DFT results

| Formula | Symmetry | Case | Theory | Refractive index at λ = 589 nm from the Bethe–Salpeter equation | expt. |
|---|---|---|---|---|---|
| Mg2ZnO3 | I4/mmm | +2.4% uniaxial strain along [110] | G0W0+BSE | 1.868 | - |
| InSc<sub>3</sub>Zn<sub>2</sub>O<sub>8</sub> | R-3m | - | HSE06+BSE | 2.059 | - |
| Ga2Si2O7 | C2/m | - | HSE06+BSE | 1.883 | - |
| InYGe<sub>2</sub>O<sub>7</sub> | C2 | - | HSE06+BSE | 1.948 | - |
| SnGeO<sub>4</sub> | I-4m2 | -2.4% (001) biaxial strain, out-of-plane dimension fixed | G0W0+BSE | 1.883 | - |
| ZnBeS<sub>2</sub> | P-4m2 | +3% strain applied along the [001] axis | HSE06+BSE | 2.581 | - |
| ZrHfGe<sub>2</sub>O<sub>8</sub> | I-4m2 | - | HSE06+BSE | 2.113 | - |
| AlGa<sub>3</sub>Zn<sub>2</sub>O<sub>8</sub> | R-3m | - | HSE06+BSE | 1.944 | - |
| c-BN | - | -2.4% strain applied along the [001] axis | HSE06+BSE | 2.250 | unstrained BN (F-43m): refractive index 2.1 (300 K, infrared) |
| NaHS | P2<sub>1</sub>/m | - | G0W0+BSE | 1.902 | - |
| Zr<sub>2</sub>HfBa<sub>3</sub>O<sub>9</sub> | P-3m1 | +2.25% shear, axes [0001] and [11-20] | G0W0+BSE | 2.200 | - |
| zinc-blende ZnS | F-43m | +1.5% shear, axes [110] and [001] | HSE06+BSE | 2.605 | unstrained ZnS (β, F-43m): refractive index 2.3 (300 K) |